orthorhombic Y₃BS₂ (#70)
functional: DFT (r2SCAN)
average net Bader charge per Y atom: 1.79 e
average net Bader charge per B atom: -2.33 e
average net Bader charge per S atom: -1.52 e

EuPdF6 (R-3)
functional: DFT (r2SCAN)
m_h* (ab plane): 6.5 m₀
effective hole mass along the crystallographic c axis: 5.9 m₀

monoclinic C₆H₇ClN₄O₂ (#15)
functional: r2SCAN+rVV10
mean atomic volume: 9.7 Å3/atom
measured: volume = 10.18 Å³/atom (120 K, diffraction)

monoclinic FrSeO₂Cl (#11)
functional: r2SCAN+rVV10
magnitude of C_Q(Cl): 27.7 MHz
maximum chlorine nuclear quadrupole resonance (NQR) frequency: 13.9 MHz
principal component of the electric field gradient at the oxygen site: 11.6 ×10²¹ V/m²
η of the EFG at O: 0.85
magnitude of C_Q(O): 7.16 MHz
maximum oxygen nuclear quadrupole resonance (NQR) frequency: 1.94 MHz

triclinic CsHIF₇ (#2)
functional: r2SCAN shifted to the HSE06 gap
589 nm refractive index for polarization 58° off the c-axis: 1.53
refractive index at 589 nm for light polarized at 34° to a: 1.57
real part of the refractive index at 589 nm with the electric field 21° off the b axis: 1.60

tetragonal TbNiB₄ (terbium nickel boride) (#139)
functional: DFT (r2SCAN)
ρλ product along the least favorable axis: 22.8 ×10⁻¹⁶ Ω m²

tetragonal intermetallic Y₂Cu₃ZnAl₄ (#115)
functional: DFT (r2SCAN)
partial DOS of Y 4d states at E_F per eV and Y atom: 0.90
partial DOS of Cu 3d states at E_F per eV and Cu atom: 0.11
partial DOS of Zn 3d states at E_F per eV and Zn atom: 0.015
partial DOS of Al 3p states at E_F per eV and Al atom: 0.38

monoclinic CoYB₅O₁₀ (#14)
functional: hybrid DFT (HSE06)
calculated band gap: 5.05 eV

orthorhombic intermetallic CaLa₅Ga₆ (#65)
functional: DFT (r2SCAN)
electronic DOS at the Fermi energy: 0.53 per eV per atom

rhombohedral NaSr₃FeO₆ (sodium strontium iron oxide) (#167)
functional: r2SCAN+U
separation of the two highest valence bands in the VBM spin channel: 0.00 eV

Sr2SnTe2S2 (P21/m)
functional: r2SCAN+rVV10
average net Bader charge per Sr atom: 1.55 e
average net Bader charge per Sn atom: 1.09 e
average net Bader charge per Te atom: -0.87 e
average net Bader charge per S atom: -1.22 e

orthorhombic Pd₂P (palladium phosphide) (#62)
functional: DFT (r2SCAN)
calculated band gap: 0.00 eV

tetragonal BaPr₂FeS₅ (barium praseodymium iron sulfide) (#140)
functional: DFT (r2SCAN)
remark: 4f levels left out
calculated direct gap E_g^dir: 0.23 eV

tetragonal La₄CmN₅ (#79)
functional: DFT (r2SCAN)
mean atomic volume: 18.3 Å3/atom

tetragonal intermetallic Hf₄FeCo (#97)
functional: DFT (r2SCAN)
⟨V_Bader⟩(Hf): 17.3 Å³
⟨V_Bader⟩(Fe): 19.3 Å³
⟨V_Bader⟩(Co): 19.3 Å³

monoclinic C₁₂H₈CuN₁₀ (#14)
functional: hybrid DFT (HSE06)
calculated band gap: 4.00 eV

tetragonal CsNaSb (cesium sodium antimonide) (#139)
functional: r2SCAN+rVV10
E_f: -0.54 eV per atom

rhombohedral intermetallic Sr₃Pd₇Ag₂ (#166)
functional: DFT (r2SCAN)
ratio of absorption cross-section to particle volume for a small sphere suspended in water at wavelengths of 400 to 700 nm: 20 μm²/μm³
ratio of absorption cross-section to particle volume for a small sphere suspended in water at wavelengths of 700 to 1350 nm: 4.6 μm²/μm³

orthorhombic intermetallic Y₄CuSn₈ (#25)
functional: DFT (r2SCAN)
DOS(E_F) (with SOC): 0.37 per eV per atom

orthorhombic BaInF₅ (barium indium fluoride) (#71)
functional: DFT (r2SCAN)
K_0: 57 GPa

YbCd3O4 (Cmmm)
functional: DFT (r2SCAN)
Yb 5d electron count per atom (filled states): 1.2
centre of gravity of the occupied Yb 5d states with respect to the Fermi energy: -6.01 eV
Yb 4f electron count per atom (filled states): 13.5
centre of gravity of the occupied Yb 4f states with respect to the Fermi energy: -0.89 eV
Cd 4d electron count per atom (filled states): 9.9
centre of gravity of the occupied Cd 4d states with respect to the Fermi energy: -9.68 eV

tetragonal Ba₂Ag₃InSb₄ (barium silver indium antimonide) (#115)
functional: r2SCAN+rVV10
mean atomic volume: 28.1 Å3/atom

SnI2 (P63mc)
functional: hybrid DFT (HSE06)
calculated direct gap E_g^dir: 2.33 eV
calculated SOC-corrected band gap: 2.12 eV
calculated minimum direct band gap with spin-orbit coupling: 2.12 eV
measured: SnI2 (C2/m): band gap = 2.4 eV; SnI2 (layered 2H-PbI2 type (1T) monolayer, P-3m1): band gap = 2.94 eV (monolayer, film, scanning tunnelling spectroscopy)

two-layer pseudowollastonite (calcium metasilicate) (#15)
functional: GW (G₀W₀@r2SCAN)
calculated band gap: 7.94 eV